At the DFT (PBEsol) level, IrSTe in Cm shows a mean Ir-site bond distance (CN = 6) of 2.509 Å.
According to PW91, a sheet of SnGeSSe (+4% biaxial strain in its plane) (remark: doubtful) has an E_vac − E_CBM of 3.94 eV.
At the MACE-MPA-0+D3(BJ) (machine-learned potential) level, Mg2O5Zn3 in Imm2 (under biaxial strain of +0.5% in the (010) plane) shows an energy difference ΔE with respect to the unstrained lattice of 0.422 meV per atom and an avg. in-plane stress (+ = tension) of 1.113 GPa.
At the r²SCANh level, Hf2ZrTiO8 in P-4m2 (at 1.5 GPa) shows a theoretical bandgap of 3.54 eV.
According to optB88-vdW, MgOs2ScY4 in R-3m has an average DOS within approximately ±0.2 eV of the Fermi level of 0.835 states/eV per atom.
According to r2SCAN meta-GGA, BiCs2I6Na in Fm-3m (under biaxial strain of +0.75% in the (111) plane) has an energy difference ΔE with respect to the unstrained lattice of 0.310 meV per atom and an avg. in-plane stress (+ = tension) of 0.157 GPa.
In the lab, Fe (Im-3m) shows a saturation moment per atom of 2.2 μB (bcc, 0 K). At the DFT-LDA level, α-Fe shows a magnetic moment per atom of 2.07 Bohr magnetons per atom.
At the revPBE level, a two-dimensional crystal of MoNb2ReS8 shows an average DOS within approximately ±0.2 eV of the Fermi level of 0.310 states/eV per atom.
At the TPSS level, a two-dimensional crystal of Sb2Te3 shows an E_vac − E_CBM of 4.27 eV.
As measured, unstrained O2V (phase not stated) has a band gap of 0.61 eV (semiconducting phase, from analysis of transport data, electrical measurements). According to DFT (PBEsol), rutile O2V in P4_2/mnm (under biaxial strain of -2.4% in the (110) plane) has a theoretical bandgap of 0.00 eV.
According to DFT-LDA, C3Ge2Si4Zr in R3m (at 9 GPa) (remark: doubtful: the cells may differ in a second way, such as a distortion that only some of them made, so their differences needn't come from the stated change) has an average DOS within approximately ±0.2 eV of the Fermi level of 0.332 states/eV per atom.
Experiment gives AlLiO2 (P41212) a volume of 10.43 Å³/atom (345 K, diffraction). According to DFT (PBEsol), alpha-AlLiO2 has a mean atomic volume of 8.2 Å³ per atom.
At the SevenNet-0 (machine-learned potential) level, Co6FeMn in P4/mmm shows a single-crystal elastic constant C44 of 94.34 GPa.
According to PET-MAD-S 1.6+D3(BJ) (machine-learned potential), Sc2GaAl2N5 in R-3m (remark: without LO-TO splitting) has a highest-frequency Γ mode without LO–TO splitting of 758 cm⁻¹.
At the DFT (PBE) level, CaO6SrZr2 in P4/mmm shows an electron band mass of 0.52 m_0.
At the SCAN level, Al3AsP2 in P3m1 (under biaxial strain of +0.8% in the (0001) plane) shows a mean atomic volume of 21.5 Å³ per atom.
At the DFT (PBE) level, GePbSi4 in P3m1 shows a formation energy per atom of 0.22 eV/atom.
According to WC, a sheet of BiSbSeTe2 has an E_vac − E_CBM of 3.76 eV.
At the SevenNet-l3i5 (machine-learned potential) level, AgOSY in P3m1 shows a lowest optical-branch frequency at the BZ center (negative for an imaginary mode) of -88.45 cm⁻¹.
At the PBE+D3(BJ) level, AuGaH4 in Cmmm shows a mean atomic volume of 10.9 Å³ per atom.
At the RPBE level, Ge2O8SiZr in C2 (under biaxial strain of +3% in the (001) plane) shows a theoretical bandgap of 4.64 eV.
According to PBE0, CuGaO8W2 in P2 has a theoretical Eg^dir of 2.258 eV.
According to DFT-LDA, AlAsCd3Ni3 in Pmm2 has an average DOS within approximately ±0.2 eV of the Fermi level of 0.374 states/eV per atom.
At the SevenNet-0 (machine-learned potential) level, CrVTe4 in P-6m2 (remark: doubtful: it includes the strain energy of another functional's geometry) shows a formation energy per atom of -0.23 eV/atom.